DFT results

According to HISS, TiGeO4 [I-4m2] (-2.4% biaxial strain in the (110) plane) has a lowest ω_opt(Γ) (< 0 if imaginary) of 197.2 1/cm.

In the lab, SnSe2 (P-3m1) shows a volume of 25.64 Å³/atom (diffraction). According to HSE06+D3, 1T-SnSe2 [P-3m1] has a cell volume per atom of 26.7 Å3/atom.

According to r²SCAN, AlGaP2O8 [Cm] (constrained to the AlGaV2O8 lattice) has a lowest ω_opt(Γ) (< 0 if imaginary) of -434.3 1/cm, an average high-frequency dielectric constant of 3.541 and a long-wavelength refractive index n∞ averaged over polarisation directions of 1.882.

At the HSE level, KAg3SnSe4 [P-43m] (remark: doubtful: it includes the strain energy of another functional's geometry) shows a formation energy from the elements of -0.44 eV per atom.

According to HISS, MgZn2In2O6 [R3m] (biaxial ε∥ = -1%, (11-20) plane) has a calculated Eg^dir of 3.564 eV.

At the r²SCAN level, MgWF6 [Fm-3m] shows a formation energy from the elements of -2.91 eV per atom.

At the DFT-LDA level, AuBiIn [F-43m] shows a formation energy from the elements of -0.10 eV per atom.

According to GGA-PBEsol, TiNi2In [Fm-3m] has a DOS near EF (about ±0.2 eV) of 0.867 states/eV per atom, a ⟨vF⟩ of 2.768 10⁵ m/s, a polycrystalline shear modulus in the Voigt-Reuss-Hill approximation of 51.12 GPa, a Young's modulus (Voigt–Reuss–Hill average) of 139.1 GPa, an elastic constant C11 of 205.1 GPa and an elastic constant C12 of 146.6 GPa.

According to GGA-PBEsol, Mg2BeHgZn2S6 [C2] has a cell volume per atom of 20.1 Å3/atom.

According to HSE, orthorhombic Ag3Sn (+1.5% [010] uniaxial strain, lateral dimensions fixed) has a DOS near EF (about ±0.2 eV) of 0.213 states/eV per atom, an energy relative to the unstrained structure of 1.515 meV/atom and a uniaxial tensile stress (negative in compression) of 1.682 GPa.

At the r²SCAN level, SrMgCuZn [R3m] shows a mass per unit volume of 4.127 g/cm3, an average nearest-neighbor distance ⟨dNN⟩ of 2.736 Å, a unit-cell parameter a of 4.531 Å, a cell parameter along the c axis of 16.35 Å and an average of the 10 shortest interatomic distances from the Cu site of 2.974 Å.

According to HSE, TaNiAl [Imma] (constrained to the TaAgAl lattice) has a DOS near EF (about ±0.2 eV) of 0.696 states/eV per atom.

According to r²SCAN, CdPt3O6 [Cmmm] (remark: without LO-TO splitting) has a highest optical phonon frequency at Γ of 691 1/cm.

At the GW (G₀W₀@r2SCAN) level, BaSr5Si2O10 [Fmm2] (-3.6% biaxial strain in the (001) plane, other dimensions held) shows a calculated band gap Eg of 5.81 eV.

At the RPA@r2SCAN level, B2PSb [P-4m2] shows a formation energy from the elements of 0.00 eV per atom.

According to GGA-PBEsol, RbTl3Si2Se6 [P1] (remark: doubtful) has an electron effective mass m* of 0.56 m0.

According to HSE, FeRuB2 [Imm2] has a lowest ω_opt(Γ) (< 0 if imaginary) of 235.1 1/cm.

According to PET-OMAD-S (machine-learned potential), MgPb3SnSe5 [R3m] has an elastic constant C44 of 39.81 GPa, an isotropic Poisson ratio (VRH) of 0.291, a longitudinal sound speed in the polycrystalline material of 3.390 km/s, an isotropic aggregate VS of 1.841 km/s and a θD from elastic constants of 205.5 K.

At the r²SCAN level, MgBe3Se3Te [Pmm2] shows a cell volume per atom of 20.7 Å3/atom.

At the MN15 level, GaAlPSb [P-4m2] shows a calculated band gap Eg of 2.22 eV.

At the r²SCAN level, MgZr2Rh [P4mm] (at 1.5 gigapascals) shows a unit-cell parameter a of 3.240 Å, a cell parameter along the c axis of 7.383 Å, a mass per unit volume of 6.635 g/cm3, an average nearest-neighbor distance ⟨dNN⟩ of 2.840 Å, a min. Rh–1NN distance of 2.743 Å and a maximum first-shell Rh–neighbour separation r_max of 2.772 Å.

When BaTiO3 (R3m) is measured, the highest zone-centre phonon is 522 cm⁻¹ (single crystal, Raman scattering). At the r²SCAN level, rhombohedral BaTiO3 [R3m] (remark: without LO-TO splitting) shows a highest optical phonon frequency at Γ of 524 1/cm.

At the SOGGA level, NbMoSSe3 [P3m1] (remark: doubtful: it includes the strain energy of another functional's geometry) shows a formation energy from the elements of -0.86 eV per atom.

According to M11-L, AlB2-type scandium diboride has a DOS near EF (about ±0.4 eV) of 0.291 states/eV per atom.